First-principles data

CH2NH2* on the Ni-terminated δ-Ni2Si(100) surface (axes b < a < c)
functional: rev-vdW-DF2
minimum bond length from adsorbed-species carbon to surface nickel: 1.98 Å
minimum bond length from adsorbed-species nitrogen to surface nickel: 2.01 Å
C-H bond length of the adsorbed species: 1.10 Å
C-N bond length of the adsorbed species: 1.50 Å
r_max(N–H), adsorbate-internal bonds: 1.03 Å

elemental silicon-I, (Li(i)–V(Si)) defect complex, spin magnetic moments of 2 and 3 μB in charge states +1 and 0, respectively
functional: DD-r2SCAN
remark: the spin is unsure; such values missed their lab check
vertical transition energy for radiative electron capture, initial charge state +1: 0.83 eV
E_abs for electron photoemission to the conduction band from q = 0 (vertical): 1.11 eV
E_abs for hole photoemission to the valence band from q = +1 (vertical): 0.32 eV

amorphous indium gallium zinc oxide with an atomic ratio of In:Ga:Zn = 2:1:3, O atom (bonded to 1 In, 1 Ga and 2 Zn at 1.90 to 2.38 Å), defect-free quenched configuration #2
functional: LAK on r2SCAN geometries
remark: such values missed their lab check; a learned potential made the glass
¹⁷O NMR quadrupolar coupling parameter C_Q: -2.82 MHz

vacancy-compensated Si-doped Al0.75Sc0.25N in the layered hexagonal phase, kept flat, with 12.5% Si and 4.17% vacancies per cation site, zero stress, one Al28Sc12Si6N48 special quasirandom structure (SQS)
functional: DFT (LDA)
remark: not checked against measurements
a-axis lattice parameter: 3.361 Å
unit-cell dimension along the c axis: 4.199 Å

gas-phase reaction CH3CH2SH + Si(OH)(OSiH3)3 → H2O + Si(OSiH3)3(SCH2CH3), second reactant: a molecular model of a lone silanol; surface modeled: silica
functional: transition-state theory with Eckart tunneling on PW6B95-D3(BJ)//ωB97X-D3(BJ)
remark: not checked against measurements
log10 k at 100 °C (high-pressure limit, k in cm³ molecule⁻¹ s⁻¹): -36.3
log10 k at 200 °C (high-pressure limit, k in cm³ molecule⁻¹ s⁻¹): -32.3
log10 k at 300 °C (high-pressure limit, k in cm³ molecule⁻¹ s⁻¹): -29.6
log10 k at 400 °C (high-pressure limit, k in cm³ molecule⁻¹ s⁻¹): -27.6

rutile-type iridium(IV) oxide, (110)-oriented single crystal, current in the (110) plane at 90° to [001], completely diffuse boundary scattering at the surfaces
functional: r2SCAN + a Boltzmann size-effect model
remark: not checked against measurements; its bulk resistivity comes from a calculation that missed its lab check
295 K resistivity of a square nanowire, 5 nm × 5 nm cross-section: 23.1 μΩ·cm
295 K resistivity of a square nanowire, 10 nm × 10 nm cross-section: 15.0 μΩ·cm
295 K resistivity of a square nanowire, 20 nm × 20 nm cross-section: 10.9 μΩ·cm

gas-phase dissociation BaMe → Ba + CH3
functional: CCSD(T)//ωB97X-D3(BJ)
remark: not checked against measurements
bond dissociation energy at 0 K: 1.69 eV

aqueous-phase hydrolysis of the Si-O linkage by water in the Si(OSiH3)F2-OSiH3 cluster representing SiO2, associative mechanism, in pure water, 3 extra water molecules treated explicitly
functional: ωB97M-V/C-PCM//B3LYP-D4
remark: this method missed its lab check; in ωB97M-V/SMD it lies below a neighboring minimum, so is no barrier from that side
G(TS2) − G(separated reactants) for H transfer at 25 °C: 40.9 kJ mol⁻¹

Ruddlesden-Popper Ba4Hf3O10, stress-free, space group I4/mmm, the ideal Ruddlesden-Popper cell's axes a ≤ b
functional: DFT-PBEsol
remark: not checked against measurements; its symmetry isn't settled
average bond angle at anions shared by neighboring octahedra: 179.2 deg

Co (P63/mmc), in compression along [0001], other stresses relaxed
functional: DFT-PBEsol
small-strain Young's modulus: 414 GPa

zinc blende indium monoarsenide, Sn(In) defect, +1 charge state, 1 × 10²⁰ defects per cm³, at 300 K within the relaxation time approximation, excluding scattering by free carriers
functional: HSE06 (partly with r2SCAN force constants) + T-matrix and Boltzmann transport
remark: the same calculation in r2SCAN missed its lab check on dopants that give free carriers; the defect's scattering is probably a little low
phonon frequency at 50% thermal conductivity accumulation: 1.1 THz
phonon mean free path at 50% cumulative thermal conductivity: 450 nm

breaking of the Si-O bond in a cluster model of SiO2, Si(OSiH3)2F-OSiH3, on reaction with NH2O⁻ in the aqueous phase, 3 additional explicit waters, etchant concentration 1 mol/L, associative mechanism, alternative to the lowest-energy path located
functional: ωB97M-V/C-PCM//B3LYP-D4
remark: this method missed its lab check
largest free energy barrier at 25 °C measured from the reactants or any preceding minimum: 66.4 kJ mol⁻¹

Li2IrIn (F-43m), averaged over orientations, single crystal with fully diffuse surfaces
functional: r2SCAN + a Boltzmann size-effect model
remark: not checked against measurements; its bulk resistivity comes from a calculation that missed its lab check
thin-film resistivity at 295 K and 5 nm thickness: 18.1 μΩ·cm
thin-film resistivity at 295 K and 10 nm thickness: 13.1 μΩ·cm
thin-film resistivity at 295 K and 20 nm thickness: 10.3 μΩ·cm
thin-film resistivity at 295 K and 50 nm thickness: 8.62 μΩ·cm

reaction Sc(Me-amd)Cp2* → Sc(CH3NC(CH3)NCH2)Cp2* + H* on Al/Sc-terminated Al3Sc(111), Me-amd: N,N'-dimethylacetamidinate
functional: r2SCAN+rVV10//rev-vdW-DF2
remark: the same calculation in rev-vdW-DF2 missed its lab check
activation energy from the adsorbed reactant: 1.34 eV
transition-state level on the energy profile, with the gas-phase reactant as zero: 0.04 eV

AbBcA BaCcB-stacked bilayer Ga2Se3 (α-In2Se3 structure) with the tetrahedral sides facing outward, stacking notation starts at the bottom, capitals mark anions
functional: HSE06 on r2SCAN+rVV10 geometries
remark: not checked against measurements
interlayer electrostatic potential difference (top minus bottom, averaged over each layer's atoms): 29.0 mV

amorphous In-Ga-O with In:Ga = 1:2, Ga atom (neighbours O at 1.84, 1.85 and 1.87 Å; H at 1.56 Å; nearest metal Ga at 2.96 Å; 1.56 Å from the defect) at an O vacancy holding two H (charge 0; as two H on metals; the missing O was bonded to 4 Ga; nearest metals Ga at 1.6 Å, Ga at 2.1 Å, Ga at 2.3 Å, Ga at 2.3 Å and Ga at 3.2 Å)
functional: HSE06 ΔSCF on r2SCAN geometries
remark: not checked against measurements; a learned potential made the glass
Ga 2p BE shift vs. mean Ga BE of the defect-free film: -0.17 eV

gas-phase ion-pair formation e⁻ + Si(nPr)F2 → Si(nPr)F⁺ + F⁻ + e⁻
functional: CCSD(T)//ωB97X-D3(BJ)
remark: not checked against measurements
thermodynamic energy threshold E_thr at 0 K: 10.23 eV

Ti at the fcc Rh Σ9 (221)[1-10] symmetric tilt GB, Rh substitutional site, 0.6 Å off the boundary plane, 1 solute/0.87 nm²
functional: DFT-r2SCAN
remark: this method missed its lab check
E_seg relative to a substitutional site in bulk Rh (negative if bound): 0.24 eV

t-Hf0.5Zr0.5O2 (space group P42/nmc) with uncompensated vacancies on 3.12% of the O sublattice, zero stress, one Hf16Zr16O62 special quasirandom structure (SQS)
functional: r2SCAN+rVV10
volume per cation: 33.13 Å^3

clean (100)-oriented TiN surface, Pt atom (bonded to 4 C, and to Ti of the surface) of intact adsorbed Pt(MeCp)Me3, at a coverage of 0.86/nm²
functional: r2SCAN on r2SCAN+rVV10 geometries
remark: partly dissociated, with a bond stretched by over 18%
initial-state Bader charge of Pt (no core hole): 0.18 e
q_Bader(Pt) with the core hole (hole charge included): 0.24 e
Bader electrons gained by the adsorbate upon core-hole creation (overestimates the charge transfer): 0.58

InGaZnO4 (amorphous, quench rate = 270 K/ps), O atom (bonded to 1 In and 2 Ga; 2.77 Å from the defect) at an O vacancy (charge 0; the missing O was bonded to 1 In, 1 Ga and 2 Zn; nearest metals Ga at 1.5 Å, In at 1.9 Å, Zn at 2.2 Å, Zn at 2.5 Å and In at 3.5 Å)
functional: DFT-r2SCAN
remark: not checked against measurements; a learned potential made the glass; with the core hole its sign may differ
initial-state chemical shift of the O 1s binding energy from its mean in the defect-free film: 0.27 eV
initial-state chemical shift of the O 1s XPS binding energy from the same atom's defect-free value: -0.13 eV

Ti-doped orthorhombic Pbcn HfO2 with 18.8% of cation sites doped, zero stress, one Hf26Ti6O64 special quasirandom structure (SQS)
functional: r2SCAN+rVV10
Bader charge of Ti (average): 2.38 e
Bader charge of Hf (average): 2.74 e
Bader charge of O (average): -1.33 e

Cl-doped β-Ga2O3 (C2/m, 1.11% of O sites substituted, 6.3×10²⁰ cm⁻³), periodic array of neutral dopants, site beside 3 Ga (1 of them tetrahedral), at the undoped r2SCAN lattice, no spin-orbit coupling
functional: DFT-r2SCAN
remark: not checked against measurements
relative band velocity at EF (doped/undoped, with the dopant-array band-folding correction): 1
retained spectral weight (unfolded band, Fermi surface): 99 %
contribution of chlorine orbitals to the band on the Fermi surface (FS): 0.6 %
pre-doping band weight on the replaced atom at EF: 0.6 %

the reaction CH2CHCHC* → CHCHCHC* + H* on Al/Ir-terminated IrAl(110)
functional: optB88-vdW//rev-vdW-DF2
remark: the same calculation in rev-vdW-DF2 missed its lab check
activation energy from the adsorbed reactant: 0.71 eV

model native oxide of W: a-WO3, 4.1 OH nm⁻², reaction [C4H12NSi]H* + HfCl4 → [C4H12NSi]HfCl3* + HCl at a full inhibitor layer of bis(dimethylamino)dimethylsilane (bound by SiMe2(NMe2)2 + 2 H* → SiC4H13N* + C2H7N; 2.0 per nm²), in-plane cell area 1.46 nm²
functional: ωB97M-V//r2SCAN+rVV10
remark: not checked against measurements; a product has no bond to the surface, and might desorb; one patch of a glass that a learned potential made; other bonds change too; the reference layer relaxed to a lower form
ΔE, separated reactants → separated products: 0.40 eV

α-phase In2Se3 monolayer, in a form with sixfold metals and the middle anion moved along a lattice vector, on the polar form's lattice
functional: DFT-PBEsol
remark: not checked against measurements
energy relative to the polar phase: 1.00 meV per 5-atom cell

aq. reaction producing GeF(OH)(SiH3)2 + SiH4 from H2O + GeF(SiH3)3, 1 M undissociated species in pure water, implicit solvent only
functional: r2SCAN-D4/SMD//B3LYP-D4
remark: checked against only a few measurements
ΔG_rxn at 25 °C: -22.1 kJ mol⁻¹

single Si dopant replacing a host atom 2.2 Å under the Ti(0001) surface
functional: r2SCAN+rVV10 on rescaled rev-vdW-DF2 geometries
remark: the same calculation in rev-vdW-DF2 missed its lab check on pure metals; magnetic, but relaxed without spin
ΔE_sub (Si from Si(s), Ti to Ti(s)): -1.62 eV
impurity segregation energy, E(this site) − E(same site type 4.5 Å deep): 0.17 eV

the gas-phase ion-pair formation e⁻ + AlH(SiH3) → Al(SiH3)⁺ + H⁻ + e⁻
functional: PBE0-D3(BJ)//ωB97X-D3(BJ)
remark: not checked against measurements
thermodynamic energy threshold E_thr at 0 K: 8.92 eV

near-interface dangling-bond defect on a Si atom bonded to three O atoms, in SiO2 on the polar (0001)/(000-1) surfaces of 4H-SiC, 4.6 Å into the amorphous SiO2 from interface 1, the Si face, (0001), of 4H-SiC against SiO2, total charge 0, reaction: Si• + H2 → Si-H + H
functional: r2SCAN+rVV10
remark: one path at one site in one model; the same calculation in HSE06 missed its lab check
ΔE‡ (forward): 0.45 eV
reverse energy barrier: 0.10 eV
energy difference between final and initial states, E_f − Ei: 0.35 eV

CsCl-type rhodium aluminide
functional: optB88-vdW//rev-vdW-DF2 in VASP
formation enthalpy: -1.08 eV/atom
experiment: formation enthalpy -212.7 kJ/mol (powder, direct synthesis calorimetry)

slab model of the orthorhombic Pca21 ZrO2 (101) surface (free-standing, 12 cation layers), polar axis [001], adsorbed species: OH⁻ (positive face) and H⁺ (negative face), 1 each per 37 Å²
functional: one-shot HSE06 on r2SCAN+rVV10 orbitals and geometries
remark: this method missed its lab check; sensitive to the arrangement of H; the k-mesh can miss a band edge
E_vac − E_VBM(bulk) at the positive polar surface: 6.97 eV
ionization energy (IE) from the bulk VBM at the face with negative polarization charge: 6.76 eV